DFT-PBE gives L11 NiCu (P = 1.5 GPa) a lowest optical phonon at the zone centre (negative if imaginary) of 125.3 cm⁻¹. EAM (force field) predicts that orthorhombic Co1 Cu1 Ni2 (Cmmm) has a lowest optical phonon at the zone centre (negative if imaginary) of 126.7 cm⁻¹. PET-OMat-S (machine-learned potential) predicts that trigonal C1 Mo3 N4 Ta2 (P3m1) has a lowest optical phonon at the zone centre (negative if imaginary) of 73.77 cm⁻¹. SevenNet-0+D3(BJ) (machine-learned potential) predicts that trigonal K1 Li1 S2 (P3m1) has a lowest optical phonon at the zone centre (negative if imaginary) of -92.84 cm⁻¹. DFT-PBE predicts that tetragonal Ag1 Na1 Se1 (P4/nmm) (remark: doubtful: the pseudopotential, basis or grid may have caused an error) has a lowest optical phonon at the zone centre (negative if imaginary) of 53.02 cm⁻¹. PET-OMat-S (machine-learned potential) predicts that rhombohedral C1 N1 Zr3 (R3c) has a lowest optical phonon at the zone centre (negative if imaginary) of 146.3 cm⁻¹. PET-OMAD-S (machine-learned potential) predicts that orthorhombic Al1 N3 Sc2 (Immm) ([001], [100] shear strain component = +2.25%) has a lowest optical phonon at the zone centre (negative if imaginary) of 135.0 cm⁻¹. DFT (r2SCAN) predicts that trigonal As1 Ga1 In3 N3 (P3m1) ([0001], [11-20] shear strain component = +4.5%) has a lowest optical phonon at the zone centre (negative if imaginary) of 36.81 cm⁻¹. DFT-PBEsol gives hexagonal La2O2S (-1.2% isotropic strain within the (11-20) plane) a lowest optical phonon at the zone centre (negative if imaginary) of 107.7 cm⁻¹, a mean electronic relative permittivity of 5.405 and a long-wavelength refractive index (mean over directions) of 2.325. When unstrained La2O2S (P-3m1) is measured, the electronic permittivity is 4.67 and the refractive index is 2.21. DFT (r2SCAN) gives hexagonal N1 V1 (P6_3mc) a lowest optical phonon at the zone centre (negative if imaginary) of 125.2 cm⁻¹. DFT-PBEsol gives trigonal Al2 Si2 Sr1 (P-3m1) a lowest optical phonon at the zone centre (negative if imaginary) of 107.2 cm⁻¹. PET-OMat-S (machine-learned potential) gives MoWAl (I4mm) a lowest optical phonon at the zone centre (negative if imaginary) of 161.1 cm⁻¹. DFT-PBE predicts that trigonal Mg1 N2 Sn1 (P3m1) has a lowest optical phonon at the zone centre (negative if imaginary) of 128.1 cm⁻¹. DFT-PBEsol gives cubic Ag2 Cd1 Li1 (Fm-3m) (in the ScAg2Cd lattice) a lowest optical phonon at the zone centre (negative if imaginary) of 70.93 cm⁻¹. DFT (r2SCAN) predicts that monoclinic Mo1 Si6 W2 (C2/m) ((010)-plane biaxial strain: +1%, cell clamped out of plane) has a lowest optical phonon at the zone centre (negative if imaginary) of 127.5 cm⁻¹. MACE-MPA-0 (machine-learned potential) gives trigonal Cd1 Mg1 S4 Zn2 (P3m1) a lowest optical phonon at the zone centre (negative if imaginary) of 42.99 cm⁻¹. MACE-MPA-0 (machine-learned potential) predicts that rhombohedral Ag1 K1 O1 (R3m) has a lowest optical phonon at the zone centre (negative if imaginary) of 22.72 cm⁻¹. DFT (r2SCAN) gives GaAlNP (P3m1) a lowest optical phonon at the zone centre (negative if imaginary) of 79.49 cm⁻¹. PET-OMat-S (machine-learned potential) predicts that trigonal As2 Ga1 In1 (P3m1) (-1.5% isotropic strain within the (0001) plane) has a lowest optical phonon at the zone centre (negative if imaginary) of 43.36 cm⁻¹. PET-OMat-S (machine-learned potential) predicts that orthorhombic Mo1 Ni1 Si2 (Pmn2_1) has a lowest optical phonon at the zone centre (negative if imaginary) of 125.4 cm⁻¹. DFT (r2SCAN) gives Al1 N1 (-0.8% uniaxial strain parallel to [0001]) a lowest optical phonon at the zone centre (negative if imaginary) of 252.6 cm⁻¹. PET-OMat-S (machine-learned potential) gives rhombohedral Ni1 Pd1 Si4 (R-3m) a lowest optical phonon at the zone centre (negative if imaginary) of 60.17 cm⁻¹. SevenNet-l3i5 (machine-learned potential) predicts that tetragonal Ag1 Ta4 (I4/mmm) (remark: doubtful: it relaxed to a cell whose proportions differ from the given one's by over 8%) has a lowest optical phonon at the zone centre (negative if imaginary) of 76.46 cm⁻¹. MACE-MPA-0 (machine-learned potential) predicts that tetragonal Ba2 Ca1 O9 Ta3 (P4/mmm) has a lowest optical phonon at the zone centre (negative if imaginary) of -110.0 cm⁻¹.